Computed values

With optB88-vdW, we obtain for skutterudite cobalt triantimonide a lattice constant a of 9.135 Å. In the lab, it shows a = 9.039 Å (skutterudite, 298 K).
With RPBE, we obtain for Gd(NO3)(OH)2 in P2_1 (remark: it relaxed far from the starting structure) a calculated least direct gap of 2.95 eV.
Calculations on rock-salt calcium sulphide in Fm-3m with BEEF-vdW yield a TO phonon at Γ of 206 cm⁻¹. When CaS (Fm-3m) is measured, the zone-centre TO phonon is 229 cm⁻¹.
Calculations on chalcopyrite AgFeSe2 with RPBE yield a calculated least direct gap of 0.56 eV.
With revPBE+D3, we obtain for boron subphosphide in R-3m a longitudinal speed of sound of 13.3 km/s, a transverse speed of sound of 8.62 km/s and a Debye temperature of 1379 K. Measurements on it find a Debye temperature of 1160 K (boron carbide type, from elastic constants, sound velocities).
With optB88-vdW, we obtain for CdCl2-type nickel(II) chloride a spin moment of Ni of 1.46 μB. When it is measured, the ordered moment is 2.11 μB (CdCl2 type, for Ni).
Calculations on copper diphosphide in P2_1/c (geometry optimized with r2SCAN) with DD-r2SCANH with spin-orbit coupling yield a calculated band gap of 1.4 eV. In experiments on it, the band gap is 1.55 eV (optical absorption edge at room temperature).
With r2SCAN0, we obtain for Pb4(BO3)2(SO4) in P21/c a volume of 15 Å³/atom. Experiment gives it a volume of 14.55 Å³/atom (294 K, diffraction).
Calculations on Na2Ti3O7 in P21/m (on the r2SCAN structure) with PBE0 yield a calculated least direct gap of 5.61 eV. In the lab, Na2Ti3O7 (P21/m) shows an optical gap of 3.7 eV (pristine, undoped, UV-vis diffuse reflectance).
With r2SCAN+rVV10, harmonic, we obtain for chalcostibite copper antimony disulfide in Pnma a highest phonon at Γ with LO-TO splitting of 348 cm⁻¹.
Calculations on defect chalcopyrite zinc indium telluride with RPBE yield a lattice constant a of 6.378 Å and a lattice constant c of 12.869 Å. When ZnIn2Te4 (I-4) is measured, a = 6.122, c = 12.24 Å (defect chalcopyrite, 298 K).
With r²SCAN, we obtain for manganese metasilicate in P2_1/c a calculated band gap of 2.6 eV.
With r2SCAN+rVV10, we obtain for Bi2Ge3O9 in P6_3/m a formation energy of -1.7 eV/atom.
Calculations on chromium aluminum carbide MAX phase in P6_3/mmc with AM05 yield a net magnetic moment of 0.0 μB/atom.
Calculations on C15 LuRh2 in Fd-3m with vdW-DF2 yield a volume of 19 Å³/atom. Experiment gives it a volume of 16.58 Å³/atom (diffraction).
Calculations on goslarite (ZnSO4·7H2O) with PBE+D3 yield a calculated least direct gap of 4.96 eV.
Calculations on NaCl-type barium telluride (using the r2SCAN-rVV10 relaxed structure) with HSE06 with spin-orbit coupling yield a calculated least direct gap of 2.41 eV.
Calculations on α-Bi2O3 in P21/c with AM05 yield a longitudinal speed of sound of 3.15 km/s, a transverse speed of sound of 1.80 km/s and a Debye temperature of 229 K. Measurements on Bi2O3 (P21/c) find a Debye temperature of 316 K (α).
Calculations on molybdenum pentafluoride in C2/m with PBE0 (remark: it relaxed far from the starting structure) yield a calculated band gap of 3.4 eV.
With PBE0, we obtain for spinel CdCr2O4 in Fd-3m (remark: without LO-TO splitting) a highest zone-center phonon frequency of 706 cm-1. As measured, it has a highest zone-centre phonon of 647 cm⁻¹ (cubic spinel, single crystal, 290 K, Raman scattering).
Calculations on chalcopyrite lithium gallium telluride (using the r2SCAN-rVV10 relaxed structure) with r2SCAN with spin-orbit coupling yield a calculated band gap of 1.8 eV. When it is measured, the band gap is 2.31 eV (chalcopyrite).
With MACE-MPA-0 (a learned potential that was trained on PBE), at its own relaxed structure and not DFT's, we obtain for CdO in Fm-3m a volume of 14 Å³/atom. In experiments on it, the volume is 12.94 Å³/atom (diffraction).
With PBE0, we obtain for SmRh2 in Fd-3m a lattice constant a of 7.531 Å. As measured, it has a = 7.539 Å (MgCu2 type).
With RPBE, we obtain for NaIn(TeO3)2 in Pbca a lattice constant a of 8.666 Å, a lattice constant b of 14.083 Å and a lattice constant c of 10.940 Å. When it is measured, a = 8.265, b = 13.568, c = 10.673 Å (298 K, diffraction, on the paper's own axes).
Calculations on GdPt2 in Fd-3m with optB88-vdW yield a lattice constant a of 7.726 Å. As measured, it has a = 7.577 Å (C15 Cu2Mg type).
Calculations on paramelaconite (Cu4O3) with BEEF-vdW yield a volume of 13 Å³/atom. When Cu4O3 (I41/amd) is measured, the volume is 12.09 Å³/atom (diffraction).
With rev-vdW-DF2, we obtain for YCu in Pm-3m a formation energy of -0.3 eV/atom. Measurements on it find a formation enthalpy of -39 kJ/mol.
With BLYP, we obtain for cubic zinc telluride a lattice constant a of 6.315 Å. Measurements on it find a = 6.07 Å (zinc blende).
Calculations on åkermanite (dicalcium magnesium disilicate) with r2SCANh yield a formation energy of -3.2 eV/atom. In the lab, Ca2MgSi2O7 (P-421m) shows a formation enthalpy of -3875.2 kJ/mol (298 K).
With r²SCAN, we obtain for M'-type yttrium tantalate a volume of 12 Å³/atom. Experimentally, it has a volume of 12.25 Å³/atom (diffraction).
Calculations on barite-type barium chromate with r2SCAN+D3 yield a formation energy of -2.6 eV/atom. In experiments on it, the formation enthalpy is -1428 kJ/mol (298 K).
With optB88-vdW, we obtain for RbOs2O6 in Fd-3m a volume of 15 Å³/atom. Measurements on it find a volume of 14.37 Å³/atom (300 K, diffraction).